DFT results

Formula, Space group, System, Theory, Remark, Result, experimental value
Sr-Ir compound Sr3Ir, "P6322, no. 182", -, TM, -, DOS within ~0.2 eV of E_F 0.577 states/eV per atom, -
copper silver antimonide Cu2AgSb, "P4/mmm, no. 123", -, DFT-PBEsol, -, ΔH_f 0.1 eV/atom, -
C8H5ClN4, "P-1, no. 2", "+1% biaxial strain in the (001) plane, other dimensions held", rVV10, -, average electron effective mass 2.13 m₀, -
copper aluminum sulfide (CuAlS2), "R3m, no. 160", -, r2SCAN50, -, calculated band gap 5.0 eV, CuAlS2 (chalcopyrite): band gap = 3.5 eV (approximate)
Ni-Au-Cu-Sn compound Ni2AuCuSn4, "P-3m1, no. 164", -, r2SCAN+rVV10, -, DOS within ~0.4 eV of E_F 0.393 states/eV per atom, -
Y-Mn-Al-Pb compound Y3MnAl3Pb2, "P-62m, no. 189", -, MACE-MPA-0 (machine-learned potential), -, C44 56.91 GPa; Poisson's ratio ν_H in the Hill approximation 0.263; longitudinal sound speed in the polycrystalline material 4.267 km/s; aggregate shear-wave velocity V_S 2.418 km/s; Debye temperature derived from elastic moduli 282.6 K, -
TiAgNiGa, F-43m, -, LAK, -, volume 15 Å³/atom, -
O3SiSn, "P2/c, no. 13", -, DFT (r2SCAN), -, calculated lowest direct band-gap energy E_dir 2.833 eV, -
HfTa, Pm-3m, -, DFT-PBEsol, without LO-TO splitting, ω_max(Γ) 143 1/cm, -
Zr4Ta4TeSe3, I4mm, -, r2SCAN+D3(BJ), -, C44 34.03 GPa; Poisson's ratio ν_H in the Hill approximation 0.223; longitudinal sound speed in the polycrystalline material 3.861 km/s; aggregate shear-wave velocity V_S 2.306 km/s; Debye temperature derived from elastic moduli 276.3 K, -
LaKF4, P4/mmm, on the lattice of LaAgF4, DFT (r2SCAN), -, C33 104.0 GPa; C44 26.74 GPa; Poisson's ratio ν_H in the Hill approximation 0.326; longitudinal sound speed in the polycrystalline material 5.359 km/s; aggregate shear-wave velocity V_S 2.723 km/s; Debye temperature derived from elastic moduli 361.6 K, -
Sc2TaC2, C2/c, -3% biaxial strain in the (001) plane, DFT (LDA), -, calculated band gap 0.0 eV, -
Ti-Ag-Pd-Zn compound Ti8AgPdZn2, "I4/mmm, no. 139", -1% uniaxial strain along [001], hybrid DFT (HSE06), -, calculated band gap 0.0 eV, -
Sc-Rh-Sn compound ScRhSn, "Pnma, no. 62", -, DFT (r2SCAN), -, volume 19 Å³/atom, -
tantalum platinum silicide TaPtSi, "Pnma, no. 62", -0.75% biaxial strain in the (001) plane, r2SCAN+D3(BJ)-ATM+SOC, -, calculated band gap 0.0 eV, -
Hf3S5Te3Zr, "P3m1, no. 156", -, rev-vdW-DF2, -, DOS within ~0.4 eV of E_F 0.285 states/eV per atom, -
C4H6N4O3S2, "P-1, no. 2", -1.5% biaxial strain in the (100) plane, PET-MAD-S 1.6+D3(BJ) (machine-learned potential), -, volume 10 Å³/atom, "unstrained C4H6N4O3S2 (P-1): volume = 10.81 Å³/atom (100 K, diffraction)"
Ni-Cu compound NiCu6, "R-3, no. 148", -, hybrid DFT (HSE06), -, DOS within ~0.2 eV of E_F 0.274 states/eV per atom; G_Hill 52.49 GPa; Hill Young's modulus E_H 139.8 GPa; C11 231.5 GPa; C12 107.7 GPa; C13 82.20 GPa, -
Mn-Co compound Mn3Co5, "Pmm2, no. 25", -, DFT (r2SCAN), -, DOS within ~0.2 eV of E_F 1.299 states/eV per atom; spin polarization ratio near the Fermi energy -15.14 %; largest local spin magnetic moment μ_spin 2.974 Bohr magnetons, -
Mn-Fe-Ni compound Mn2Fe5Ni, "P4mm, no. 99", -, MEAM (force field), -, C44 106.7 GPa; Poisson's ratio ν_H in the Hill approximation 0.320; longitudinal sound speed in the polycrystalline material 5.620 km/s; aggregate shear-wave velocity V_S 2.895 km/s; Debye temperature derived from elastic moduli 423.8 K, -
potassium zirconium chloride KZrCl3, "P63/mmc, no. 194", on the lattice of KTiCl3, r2SCAN+SOC, -, calculated band gap 0.0 eV, -
Au-Cu-Sn compound AuCu5Sn6, "C2/m, no. 12", +4.5% shear strain between [001] and [010], DFT (r2SCAN), -, DOS within ~0.4 eV of E_F 0.331 states/eV per atom, -
Y3SnC, Pm-3m, -, DFT (r2SCAN), -, DOS within ~0.2 eV of E_F 0.431 states/eV per atom, -
At2ClLa, "R3m, no. 160", -, r2SCAN+D3(BJ), -, ΔH_f -2.1 eV/atom, -